Computed values

crystal; space group; case; method; shear elastic modulus [GPa]; Young modulus [GPa]; experiment
monoclinic Li₃BiZn₂O₆; C2/m; -; DFT-r2SCAN; 56; 144; -
monoclinic Al₂Se₂S; Cc; -; DFT-r2SCAN; 24; 57; -
orthorhombic Sr₄CoSbO₈; Cmmm; no spin; DFT-r2SCAN; 81; 202; -
hexagonal Th₂PtP₂; P6₃/mmc; -; DFT-r2SCAN; 68; 176; -
LaPt2GaSi; P4/nmm; -; DFT-r2SCAN; 39; 108; -
Sc4SbTe3; P63/mmc; -; DFT-r2SCAN; 40; 100; -
hexagonal CaZnSn; P6₃/mmc; -; DFT-r2SCAN; 36; 86; -
tetragonal Ni₆InPb; P4/mmm; -; DFT-r2SCAN; 73; 190; -
rock-salt GeTe; -; -; r²SCAN+rVV10; 47.7; 111; GeTe (R3m): shear modulus = 20 GPa (resonant ultrasound spectroscopy at room temperature), Young's modulus = 50.9 GPa (resonant ultrasound spectroscopy at room temperature)
Ti2GeC MAX phase; P63/mmc; -; DFT-r2SCAN; 115; 281; -
tetragonal ThCr₂Si₂; I4/mmm; -; DFT-r2SCAN; 78; 191; -
Al2Se3; R-3c; -; DFT-r2SCAN; 44.6; 114; -
monoclinic Mg₂CdSe₃; Cc; -; DFT-r2SCAN; 17; 45; -
monoclinic Pd₅Au₇; C2/m; -; DFT-r2SCAN; 39; 108; -